{"compound": "N2S3O", "space_group": "Cc, #9", "system": "P = 8 GPa", "method": "r2SCAN+rVV10", "theoretical smallest direct gap [eV]": 2.159}
{"compound": "wurtzite-kesterite ZnCu2SiS4", "system": "-1.2% isotropic strain within the (100) plane", "measured": "unstrained ZnCu2SiS4 (wurtz-stannite, Pmn21): smallest direct gap = 3.32 eV (300 K)", "method": "HSE06", "theoretical smallest direct gap [eV]": 3.093}
{"compound": "LiH2N", "space_group": "P-42_1m, #113", "method": "HSE06+D3(BJ)", "theoretical smallest direct gap [eV]": 5.507}
{"compound": "Cd5S2Se3", "space_group": "I-4m2", "method": "HSE06", "theoretical smallest direct gap [eV]": 1.707}
{"compound": "MgZrN2 (magnesium zirconium nitride)", "space_group": "R-3m, #166", "method": "PBEsol0", "theoretical smallest direct gap [eV]": 3.815}
{"compound": "InAl4Sb5 (indium aluminum antimonide)", "space_group": "I-4, #82", "method": "optB88-vdW", "theoretical smallest direct gap [eV]": 1.139}
{"compound": "SnSi4O9", "space_group": "C2, #5", "method": "DD-RSH-CAM", "theoretical smallest direct gap [eV]": 5.986}
{"compound": "Cs2MgH4", "space_group": "I4/mmm", "system": "+1.2% biaxial strain in the (100) plane", "method": "HSE06", "theoretical smallest direct gap [eV]": 4.206}
{"compound": "LuSc3O6 (lutetium scandium oxide)", "space_group": "R-3, #148", "method": "HSE06", "theoretical smallest direct gap [eV]": 5.920}
{"compound": "chalcopyrite AlCuSe2", "space_group": "I-42d, #122", "system": "+1.5% uniaxial strain parallel to [110]", "measured": "unstrained AlCuSe2 (I-42d): band gap = 2.65 eV", "method": "LC-ωPBE", "theoretical smallest direct gap [eV]": 7.142, "energy relative to the unstrained cell [meV/atom]": 1.312, "uniaxial stress, positive in tension [GPa]": 1.318}
{"compound": "titanite-type CaGe2O5", "space_group": "C2/c", "system": "-1% uniaxial strain along [010]", "method": "RS-DDH", "theoretical smallest direct gap [eV]": 5.741}
{"compound": "Ca3SeC3", "space_group": "P-6m2, #187", "system": "-1% isotropic strain within the (0001) plane", "method": "GLLB-SC", "theoretical smallest direct gap [eV]": 3.265}